First-principles data

As measured, Pd (Fm-3m) at ambient pressure has a volume of 14.71 Å³/atom (diffraction). At the MEAM (force field) level, Pd (space group Fm-3m) (at 4 GPa) shows a V/N of 14.4 Å³ per atom. As measured, Cu3SbS4 (I-42m) has a volume of 19.55 Å³/atom (diffraction). At the GGA-PBEsol level, famatinite (Cu<sub>3</sub>SbS<sub>4</sub>) shows a V/N of 18.9 Å³ per atom.